* Ge1 Si3 (R3m, rhombohedral), under +1% of biaxial strain in the (0001) plane ({111} on the underlying cubic axes): GFN1-xTB (tight binding) theoretical gap between filled and empty levels 0.181 eV
* alpha-Ti (P63/mmc), (0001) surface, 6.9 Å film: r²SCAN surface energy 2.26 J/m²; vs experiment: Ti (P63/mmc): mean surface energy 1.7 J/m²
* M'-YTaO4, neutral Y vacancy (V_Y), 24-atom cell: PBE mean outward shift of the defect site's first shell of neighbours 0.162 Å, largest shift of a host atom 0.291 Å
* Co1 Fe1 (Imma, orthorhombic): PBEsol magnetic moment 2.18 μB per atom; vs experiment: Co1 Fe1 (phase not stated): saturation moment per atom 2.4 μB (293 K)
* B1 H8 Na1 O7 (P-1, triclinic): HSE06@PBE theoretical widest gap near the Fermi level 6.307 eV, theoretical gap between filled and empty levels 6.307 eV
* monoclinic Li2ZrO3(0 1 0) surface (C2/c, monoclinic), 4.5 Å film: BLYP electron affinity 2.58 eV
* Al2 Sb2 Ti1 Zr1 (F222, orthorhombic), substitutional As on the Sb site (As_Sb), 8.33% As: PBE density of states within about 0.4 eV of the Fermi level 0.475 states/eV per atom
* Ni2 Pd1(0 0 1) surface (C2/c, monoclinic), 8.4 Å film: vdW-DF work function 5.00 eV
* Cl1 Cs2 P1 Ti1(11-20) surface (P-6m2, hexagonal), 8.5 Å film: PBEsol magnetic moment 0.20 μB per atom
* Co1 Si1 Ti1(0 1 0) surface (Pnma, orthorhombic), 3.7 Å film: PBEsol surface energy 2.57 J/m²
* ferroelectric orthorhombic HfO2(0 1 0) surface, 10.1 Å film: HSE06@PBE ionization energy 8.25 eV
* zincblende AlP(1 1 0) surface (F-43m, cubic), 15.6 Å film: PET-MAD-S 1.6 (machine-learned potential) surface energy 0.98 J/m²
* As7 Ga5 In2 (P1, triclinic), neutral In vacancy (V_In) (site 2 of 2), 28-atom cell, from the pure elements: r²SCAN (remark: doubtful: it includes the strain energy of another functional's geometry) formation energy 4.04 eV
* trirutile-type MgTa2O6: HSE06@PBE theoretical smallest direct gap 4.711 eV; vs experiment: band gap 4.28 eV (absorption edge in optical transmission)
* wurtzite BeTe(11-20) surface, 8.0 Å film: HSE06 electron affinity 2.86 eV
* Mo2 Se1 Te3 (P3m1, trigonal), neutral Se vacancy (V_Se), 24-atom cell: HSEsol (remark: doubtful: the step to a band edge, which was taken from another method's bands, may not hold here) theoretical gap between filled and empty levels 0.000 eV
* Ag1 In1(11-20) surface (P3m1, trigonal), 4.7 Å film: LDA (remark: doubtful: it includes the strain energy of another functional's geometry) surface energy 0.76 J/m²
* Mg1 O2 Zn1 (R3m, rhombohedral), neutral Zn vacancy (V_Zn), 28-atom cell: PBE theoretical widest gap near the Fermi level 1.956 eV, theoretical gap between filled and empty levels 0.000 eV; vs experiment: Mg0.5Zn0.5O (alloy): band gap 4.5 eV (film)
* WMoS4 (Pm), sheet, 1 layer: PET-OMAD-S+D3(BJ) (machine-learned potential) cleavage energy 0.90 J/m²
* Mn1 Zn3(0001) surface (P6_3/mmc, hexagonal), 8.7 Å film: PET-OMat-S (machine-learned potential) surface energy 0.94 J/m²
* Bi1 In1, (100) surface slab, about 10 Å thick: PBE lattice constant a 4.961 Å, lattice constant b 5.085 Å, mean distance to the nearest neighbour 3.176 Å, height between the outermost atoms 7.354 Å
* Al1 As1 Ga2 P2 (Cm, monoclinic): PBEsol shortest distance between two atoms 2.357 Å
* sinoite (Si2N2O), substitutional Ga on the Si site (Ga_Si), 1 in 12: PBE lattice constant a 9.051 Å, lattice constant b 5.582 Å, lattice constant c 4.944 Å, mean distance from the doped site to its 4 nearest neighbours 1.883 Å, change in volume per atom 2.567 %
* W2PtCuAl8 (P4/mmm): PW91 density of states within about 0.4 eV of the Fermi level 0.175 states/eV per atom